## cubic ZrO2 (Fm-3m), at 7.5 GPa
PBE results
remark: without LO-TO splitting
highest zone-center phonon: 574 cm⁻¹
measured: ZrO2 (monoclinic, P21/c) at ambient pressure: highest zone-centre phonon = 757 cm⁻¹ (highest Raman-active mode, Raman spectroscopy)

## monoclinic Cd₁₀SSe₉ (#8)
r2SCAN results
hole mass (harmonic mean over directions): 0.249 m_e

## rhombohedral PbSnSSe (#160)
SCAN results
remark: doubtful: it includes the strain energy of another functional's geometry
formation energy: -0.49 eV per atom

## hexagonal Ta₂CN (#187)
SevenNet-0 (machine-learned potential) results
lowest optical phonon at the zone centre (negative if imaginary): 87.42 cm⁻¹

## hexagonal MoSeTe (#187)
SevenNet-l3i5+D3(BJ) (machine-learned potential) results
remark: without LO-TO splitting
highest zone-center phonon: 325 cm⁻¹

## trigonal WMoAl₁₀ (#149), (0001) biaxial strain, ε = -1%
PET-OMAD-S (machine-learned potential) results
volume: 14.9 Å³ per atom

## orthorhombic ScInAlN₃ (#44), uniaxial strain ∥ [001]: -1.5%, transverse dimensions constant
PBEsol results
mean distance to the nearest neighbour: 2.114 Å
shortest distance from Sc to its first shell of neighbours: 2.131 Å
longest distance from Sc to its first shell of neighbours: 2.264 Å

## orthorhombic Ag₂O₃ (silver(III) oxide) (#43), uniaxial strain ε = -0.5% along [001]
PBE results
theoretical band gap: 0.48 eV

## tetragonal HfGeZr₂O₈ (#111)
SevenNet-l3i5 (machine-learned potential) results
formation energy: -2.97 eV per atom

## α-chromium
PBEsol results
volume: 11.2 Å³ per atom
measured: volume = 11.99 Å³/atom (diffraction)

## monoclinic HfZrO₄ (HZO) (#7)
r2SCAN results
static dielectric constant: 18.8
measured: Hf0.5Zr0.5O2 (alloy, mixed orthorhombic/tetragonal): static permittivity = 61 (298 K, 10 nm ALD film, oxygen-deficient (0.1 s ozone dose), 1 kHz, zero bias, small-signal capacitance)

## rhombohedral BaSrZr₂O₆ (#160), (0001) biaxial strain, ε = +2.25%
HSE06@PBE results
theoretical band gap: 4.89 eV

## MgAl₂H₈ (magnesium alanate), 2D sheet
HSE06 results
theoretical band gap: 6.01 eV

## orthorhombic Ni₅AuSn₂ (#38)
LAK results
density of states within about 0.2 eV of the Fermi level: 0.562 states/eV per atom

## trigonal CdZnTe₂ (#156), uniaxial strain ε = -1.5% along [112̄0]
PBE0@PBE results
theoretical band gap: 2.23 eV

## hexagonal zinc telluride (#186)
Stillinger-Weber (force field) results
volume: 28.4 Å³ per atom
measured: volume = 27.59 Å³/atom (diffraction)

## Bi₂Te₂Se, 2D sheet, under an in-plane biaxial strain of +2%
PBE+D3(BJ) results
remark: doubtful
electron affinity: 5.15 eV

## tetragonal Hf₂SiN₄ (#122)
PBEsol results
volume: 12.1 Å³ per atom

## monoclinic Al₃GaP₄ (#8), uniaxial strain ε = +3.6% along [010]
PBEsol results
static dielectric constant: 11.4

## monoclinic Ni₄GeSi₃ (#6)
SevenNet-0 (machine-learned potential) results
volume: 12.6 Å³ per atom

## monoclinic HfZrNiP (#6)
MACE-MPA-0 (machine-learned potential) results
formation energy: -1.00 eV per atom

## monoclinic Ge₃Si₃N₈ (#6), (001) biaxial strain, ε = +1.5%
HSE06@PBE results
theoretical smallest direct gap: 4.801 eV

## tetragonal LaCuOSe (lanthanum copper oxyselenide) (#129)
AM05 results
volume: 17.6 Å³ per atom
measured: volume = 18.19 Å³/atom (diffraction)

## In2GaAlN4 (P3m1)
PBE0@PBE results
theoretical band gap: 1.94 eV